{"formula": "Ge3In2S6", "sg": "R3m", "xc": "rVV10", "formation enthalpy [eV/atom]": -0.50}
{"formula": "RuTa5", "sg": "C2/m", "case": "+3% uniaxial strain along [010]", "xc": "r2SCAN", "maximum first-shell bond length around tantalum [angstrom]": 3.341, "average transverse strain [%]": -0.976}
{"formula": "CaBa4Se5", "sg": "R-3m", "case": "+2.25% shear strain between [0001] and [1-100]", "xc": "PBEsol", "mean nearest-neighbor separation [angstrom]": 3.155, "d_min(Se–first shell) [angstrom]": 3.011, "maximum first-shell bond length around selenium [angstrom]": 3.268}
{"formula": "Ge5S2Se2Te", "sg": "R3m", "xc": "PET-OMat-S (machine-learned potential)", "remark": "without LO-TO splitting", "highest phonon wavenumber at q = 0 (without LO–TO splitting) [1/cm]": 251}
{"formula": "dehydroxylated pyrophyllite (Al2Si4O11)", "sg": "P-1", "case": "+0.75% biaxial strain in the (001) plane", "xc": "r²SCAN+D3(BJ)", "maximum first-shell bond length around oxygen [angstrom]": 1.944, "lattice strain Δd/d0 of the (001) planes [%]": -0.060}
{"formula": "SnHgCuAgTe4", "sg": "I-4", "case": "at 2 GPa", "xc": "PET-OMAD-S (machine-learned potential)", "lowest ω_opt(Γ) (< 0 if imaginary) [1/cm]": 18.18}
{"formula": "Zr2N", "sg": "I41/amd", "case": "+4.5% biaxial strain in the (001) plane, other dimensions held", "xc": "PET-OMat-S (machine-learned potential)", "E_strain [meV per atom]": 70.19, "average in-plane stress (tensile positive) [GPa]": 13.41}
{"formula": "InNi2Zr", "sg": "P63/mmc", "xc": "LDA", "average volume per atom [Å³ per atom]": 15.2}
{"formula": "Ga2AuTi", "sg": "P4/mmm", "xc": "LDA", "electronic density of states near the Fermi level (within about 0.4 eV) [states/eV per atom]": 0.483}
{"formula": "ScMg2Ge", "sg": "P4/mmm", "xc": "HSE06", "formation enthalpy [eV/atom]": -0.38}
{"formula": "cubic calcium metagermanate perovskite", "expt.": "CaGeO3 (GdFeO3-type perovskite, Pnma): bulk modulus = 194 GPa (isothermal, from high-pressure compression)", "xc": "AFQMC", "K0 [GPa]": 208}
{"formula": "IrNaS2", "sg": "R-3m", "xc": "PBEsol", "computed band gap [eV]": 0.93}
{"formula": "barium aluminum niobate (Ba2AlNbO6)", "sg": "Fm-3m", "case": "at 1.5 GPa", "xc": "PET-MAD-S 1.6 (machine-learned potential)", "average volume per atom [Å³ per atom]": 12.6}
{"formula": "Sc3Sb2S", "sg": "P-3m1", "xc": "PBEsol", "resistivity ρ at 300 K [uOhm cm]": 37.9}
{"formula": "palladium diphosphide (PdP2)", "sg": "C2/c", "xc": "HSE06", "computed smallest valence-to-conduction band gap at the same k-point [eV]": 1.421}
{"formula": "zinc germanium dinitride (ZnGeN2)", "sg": "R-3m", "expt.": "ZnGeN2 (Pna21): highest zone-centre phonon = 785.9 cm⁻¹ (single crystal, polarized micro-Raman)", "xc": "PBEsol", "remark": "without LO-TO splitting", "highest phonon wavenumber at q = 0 (without LO–TO splitting) [1/cm]": 628}
{"formula": "SrAg2Al", "sg": "R-3m", "xc": "PBEsol", "electronic density of states near the Fermi level (within about 0.2 eV) [states/eV per atom]": 0.505, "average vF [10⁵ m/s]": 7.038, "arithmetic mean of the Voigt and Reuss shear moduli [GPa]": 24.63, "polycrystalline Young's modulus (Hill) [GPa]": 63.24, "elastic stiffness c11 [GPa]": 113.1, "elastic stiffness c12 [GPa]": 42.71}
{"formula": "TlAgTe", "sg": "P-6m2", "xc": "M06-SX", "computed band gap [eV]": 0.00}
{"formula": "Na3TaS4", "sg": "I-42m", "xc": "r²SCAN+D3(BJ)-ATM", "hole effective mass mh* harmonically averaged over directions [m_0]": 2.185}
{"formula": "Ag3SO4F", "sg": "P-43m", "case": "-2% uniaxial strain along [110]", "xc": "PBEsol", "remark": "without LO-TO splitting", "highest phonon wavenumber at q = 0 (without LO–TO splitting) [1/cm]": 1033}
{"formula": "GaRbBrCl2", "sg": "P1", "xc": "PET-OMat-S (machine-learned potential)", "formation enthalpy [eV/atom]": -1.56}
{"formula": "Zn2Cd3MgSe6", "sg": "P3m1", "xc": "PBEsol", "hole effective mass mh* harmonically averaged over directions [m_0]": 0.283, "arithmetic mean of the Voigt and Reuss shear moduli [GPa]": 17.21, "polycrystalline Young's modulus (Hill) [GPa]": 46.66, "elastic stiffness c11 [GPa]": 76.11, "elastic stiffness c12 [GPa]": 42.83}
{"formula": "Rh2BaSb2", "sg": "I4/mmm", "xc": "PBEsol", "lattice parameter along the a axis [angstrom]": 4.230, "c lattice constant [angstrom]": 13.41, "crystallographic density Dx [g/cm3]": 8.123, "mean nearest-neighbor separation [angstrom]": 2.773}
{"formula": "Ag4Pd2Y", "sg": "I4/mmm", "xc": "PET-OMAD-S (machine-learned potential)", "elastic stiffness c44 [GPa]": 24.94, "Poisson's ratio νH in the Hill approximation": 0.382, "polycrystalline longitudinal sound velocity [km/s]": 4.055, "speed of sound (shear waves, polycrystal) [km/s]": 1.771, "Debye characteristic temperature from elastic data [K]": 228.2}